Computed values

Formula, Symmetry, Functional, Volume [Å³ per atom], measured
Cu2Ag5, I4/mmm, EAM (force field), 15.8, -
La2Zn3Al6, P-62m, PBEsol, 19.7, -
Ag3Pd4, C2/m, EAM (force field), 15.5, -
Ag2CuGa2, I4mm, PET-OMat-S (machine-learned potential), 16.4, -
RuV8, I4/mmm, r2SCAN, 13.2, -
ordered K2PdTe1.5Se0.5, Cm, HSE06, 32.6, -
ScAgAl, P-62c, HSE06, 18.8, -
platinum monoboride, P-3m1, PET-OMat-S (machine-learned potential), 11.9, PtB (P63/mmc): volume = 9.91 Å³/atom (diffraction)